First-principles data

r2SCAN predicts that NaAc3Pt8 [R3m] has a ΔE_f of -1.00 eV/atom.

r2SCAN predicts that rhombohedral Hf₅Al₂C₃ [R3̄m, rhombohedral] has a ΔE_f of -0.85 eV/atom.

r2SCAN gives cubic Co₅O₈ [F4̄3m, cubic] a ΔE_f of -1.22 eV/atom.

r2SCAN+rVV10 predicts that Hg(SH)Br [P63mc] has a ΔE_f of -0.28 eV/atom.

r2SCAN predicts that monoclinic Ac₅Pt₂O₁₂ [C2/m, monoclinic] has a ΔE_f of -2.68 eV/atom.

When La3Se4 (I-43d) is measured, the formation enthalpy is -1340 kJ/mol (298 K). r2SCAN+rVV10 predicts that La3Se4 [I-43d] has a ΔE_f of -2.33 eV/atom.

r2SCAN gives orthorhombic diyttrium tritelluride [Fddd, orthorhombic] a ΔE_f of -1.70 eV/atom.

r2SCAN gives trigonal TiNbFe₄ [P3̄m1, trigonal] a ΔE_f of -0.11 eV/atom.

HSE06 predicts that rhombohedral LiTaTeO₆ [R3, rhombohedral] has a ΔE_f of -1.94 eV/atom.

r2SCAN gives rhombohedral Si₆₄O [R3̄m, rhombohedral] (no spin) a ΔE_f of -0.04 eV/atom.

r2SCAN+rVV10 gives orthorhombic CaCdSb₂ [Pnma, orthorhombic] a ΔE_f of -0.62 eV/atom.

r2SCAN predicts that tetragonal Ta₂Cu [P4/nmm, tetragonal] has a ΔE_f of 0.03 eV/atom.

r2SCAN gives V64C15S [I-4m2] (no spin) a ΔE_f of -0.25 eV/atom.

r2SCAN+rVV10 gives TlBSe3 [Cc] a ΔE_f of -0.29 eV/atom.

r2SCAN gives Sc3ZrN3 [I-43m] a ΔE_f of -1.83 eV/atom.

r2SCAN gives triclinic In₉Sb₈N [P1, triclinic] a ΔE_f of -0.15 eV/atom.

r2SCAN+rVV10 gives high-pressure orthorhombic iron tetraphosphide a ΔE_f of -0.35 eV/atom.

PBEsol gives hexagonal Nb₅Si₃B [P6₃/mcm, hexagonal] a ΔE_f of -0.77 eV/atom.

r2SCAN+rVV10 predicts that orthorhombic BaSrZnP₂ [Cmc2₁, orthorhombic] has a ΔE_f of -1.08 eV/atom.

HSE06 gives orthorhombic Ba₄Mn₃O₁₀ [Cmce, orthorhombic] a ΔE_f of -2.37 eV/atom.

r2SCAN predicts that cubic Sc₃Fe₃InGa₈ [Pm3̄m, cubic] has a ΔE_f of -0.40 eV/atom.

r2SCAN gives B2 MgRh a ΔE_f of -0.48 eV/atom.

HSEsol gives cubic KGe₂₆Te₂₇ [Fm3̄m, cubic] (no spin) a ΔE_f of -0.07 eV/atom.

r2SCAN predicts that triclinic ScFe₁₅Pt₄₀ [P1, triclinic] has a ΔE_f of -0.28 eV/atom.

r2SCAN gives tetragonal Ca₅Pd₂Sb [I4/mcm, tetragonal] a ΔE_f of -0.77 eV/atom.

r2SCAN predicts that hexagonal NbRu₃ [P6₃/mmc, hexagonal] has a ΔE_f of -0.14 eV/atom.

r2SCAN+rVV10 predicts that half-Heusler ScPtSb [F-43m] has a ΔE_f of -1.29 eV/atom.

r2SCAN gives tetragonal UIr₂Ge₂ [P4/nmm, tetragonal] (no spin) a ΔE_f of -0.49 eV/atom.

r2SCAN+rVV10 gives trigonal Tl₂SnSb₂Te₆ [P3̄1m, trigonal] a ΔE_f of -0.19 eV/atom.

r2SCAN predicts that tetragonal Mg₄In [I4/m, tetragonal] has a ΔE_f of -0.07 eV/atom.

r2SCAN gives orthorhombic In₃AsO₇ [C222₁, orthorhombic] a ΔE_f of -1.69 eV/atom.

r2SCAN gives rhombohedral Sc₁₆Ge₁₅NbO₅₆ [R3̄m, rhombohedral] a ΔE_f of -2.79 eV/atom.